Computed values

At the r²SCAN level, PrMnNi4 (F-43m) shows a V/N of 14.3 Å^3/atom.
According to r2SCAN+rVV10, SbI3 (Pnma) has a V/N of 42.0 Å^3/atom. Experiment gives SbI3 (R-3) a volume of 42.20 Å³/atom (diffraction).
At the r2SCAN+rVV10 level, RbFe2Br7 (rubidium iron bromide) (C2) shows a V/N of 32.0 Å^3/atom.
At the r2SCAN+rVV10 level, LaAl(BO3)2 (C2) (NM calculation) shows a V/N of 11.7 Å^3/atom.